We ran PET-OMat-S (machine-learned potential) on zinc-blende tungsten monocarbide and found that its volume is 13 Å³ per atom. In experiments on WC (P-6m2), the volume is 10.38 Å³/atom (300 K, diffraction).